Computed values

Crystal, Space group, System, lab value, Functional, V/N [Å³/atom]
Ti₂RuSi₂, #71, -, -, r²SCAN+SOC, 14.7
ZrSn₂CuN, #123, -, -, r²SCAN+SOC, 18.6
PtIn2, Fm-3m, +2.4% biaxial strain in the (111) plane, unstrained PtIn2 (Fm-3m): volume = 21.48 Å³/atom (diffraction), r²SCAN-L, 22.8
InAlBP₃, #8, -, -, PET-OMat-S (machine-learned potential), 18.9
Ti4RuAlN2, P-6m2, -, -, r²SCAN+D3(BJ)-ATM, 12.5
Sc₄MgZn₃Sn₄, #44, -, -, r2SCAN, 20.4
CdZn₃Se₂Te₂, #8, -, -, Stillinger-Weber (force field), 26.8
MgSc2Au, Fm-3m, -, -, r2SCAN, 20.5
HfZr₂C₂, #166, -, -, PET-MAD-S 1.6 (machine-learned potential), 15.6
LaBiO₄, #15, -, -, PBEsol, 14.7
PbTaO₃, #221, -, -, r2SCAN, 13.3
GaAl₂BP₄, #25, pressure: 3 GPa, -, SevenNet-l3i5 (machine-learned potential), 17.2
CsRb2BiF6, R3, -, -, r2SCAN, 23.3
YGe3, Pm-3m, -, -, PBEsol, 19.3
BaSrCdSb₂, #36, -, -, r2SCAN, 35.8
φ-AgIn₂, -, -, volume = 22.17 Å³/atom (diffraction), HSE06, 22.7
Ti2Ga3N5, Imm2, -, -, r2SCAN, 11.7
copper(II) oxide, #131, -, CuO (C2/c): volume = 10.13 Å³/atom (diffraction), r2SCAN, 10.7
CsRb3H4Po4, Imm2, -, -, r2SCAN, 35.0
ZrAuGa, F-43m, -, -, PBEsol, 20.1
Hf5ZrO6, P-6, -, -, HISS, 12.4
Ca₂PtAu₅Al₄, #65, -, -, r²SCAN+D3(BJ)-ATM, 18.9
SrTiSb, I4/mmm, -, -, r²SCAN+SOC, 27.7
TiTa, P4/mmm, -, -, r²SCAN-L, 17.5
AuSeCl, #2, -, -, LDA, 24.1
Ag₅Sn, #155, -, -, PBEsol, 17.6
anti-ReO3 cuprous nitride, -, -, volume = 13.87 Å³/atom (diffraction), HSE06, 13.9
MnS2, R-3m, +2.4% biaxial strain in the (0001) plane, unstrained MnS2 (Pa-3): volume = 18.76 Å³/atom (diffraction), r²SCAN+rVV10, 20.8
half-Heusler TaIrGe, -, under biaxial strain of +1% in the (110) plane, -, PBEsol, 17.8
baddeleyite-type NbNO, -, under biaxial strain of +1% in the (010) plane, unstrained NbNO (P21/c): volume = 10.65 Å³/atom (diffraction), AM05, 10.7
NaPdPS₄, #140, -, volume = 23.33 Å³/atom (diffraction), SCAN+rVV10, 22.7
Sr₃InO, #221, under biaxial strain of +2% in the (001) plane, -, revTPSS, 28.5